Computed values

Calculations on a barium substitutional on lanthanum (BaLa) in LaBC in I4mm, tetragonal (sublattice concentration 1/8) with LAK yield a density of states within about 0.4 eV of the Fermi level of 0.353 states/eV per atom. With MACE-MPA-0 (machine-learned potential), we obtain for Al3PAs2 in Imm2 a volume of 22.4 Å³ per atom. Calculations on Hf substituting for Ti in TiW in Cmmm (12.5% Hf) with LDA yield a lattice constant a of 3.128 Å, a lattice constant b of 4.514 Å, a lattice constant c of 4.397 Å, a mean distance from the doped site to its 8 nearest neighbours of 2.759 Å and a change in volume per atom of 1.633 %. With PBEsol, we obtain for a (010) slab of CoMnP in Pnma, orthorhombic (film thickness 3.4 Å) a surface energy of 2.50 J/m². Calculations on M'-TaYO4 with HSE06@PBE yield a calculated smallest direct gap of 6.379 eV. As measured, TaYO4 (C2/c) has a band gap of 5.0 eV (transmittance). Calculations on W2CdZn5N8 in P1, triclinic with PBEsol yield a hole mass (harmonic mean over directions) of 1.384 m_e and an energy of mixing from Zn3WN4 and Cd3WN4 in the Pmn21 structure of 10.45 meV/atom. Calculations on Pt3Co2Rh in P4/mmm, tetragonal with PBE yield a lattice constant a of 2.714 Å, a lattice constant c of 11.38 Å, a density of 15.97 g/cm³, a mean distance to the nearest neighbour of 2.659 Å and a shortest distance between two atoms of 2.642 Å. Calculations on the (001) surface of rutile TiO2 in P42/mnm (8.9 Å film) with PBEsol yield an ionization energy of 6.43 eV. Measurements on it find an ionisation energy of 7.57 eV (single crystal, (001) face, UPS work function plus XPS valence-band edge). With PBEsol, we obtain for half-Heusler NiLuSb a volume of 19.6 Å³ per atom. Experimentally, it has a volume of 20.04 Å³/atom (diffraction). Calculations on Al2NiTa in I-4m2, tetragonal with PBE (remark: doubtful: it includes the strain energy of another functional's geometry) yield a formation energy of -0.20 eV per atom. Calculations on GaNi2As in Pmc21, orthorhombic with MACE-MPA-0 (machine-learned potential) yield a lowest optical phonon at the zone centre (negative if imaginary) of 83.07 cm⁻¹. With PBE, we obtain for a thin film exposing the (11-20) face of ordered Sc0.5In0.5N (t ≈ 7 Å, outermost Sc atoms replaced with Y) a mean distance to the nearest neighbour of 2.116 Å, a height between the outermost atoms of 5.686 Å and a distance from a replaced site to the nearest atom of the rest of the film of 2.177 Å. Calculations on a (010) slab of VTiO4 in Cmmm, orthorhombic (film thickness 6.6 Å) with PBE yield an electron affinity of 5.17 eV. With PBEsol, we obtain for TaNbVCN2 in Pm a density of 9.452 g/cm³, a mean distance to the nearest neighbour of 2.052 Å, a lattice constant a of 5.104 Å, a lattice constant b of 5.651 Å, a lattice constant c of 5.104 Å and a β of the conventional cell of 119.5 °. Calculations on the (001) surface of galena (PbS) in Fm-3m (12.0 Å film) with PBEsol yield an electron affinity of 3.32 eV. Measurements on PbS (Fm-3m) find an electron affinity of 4.6 eV (300 K). With HSE06, we obtain for TiZrP2Cl2 in Pm, monoclinic a calculated smallest direct gap of 2.319 eV.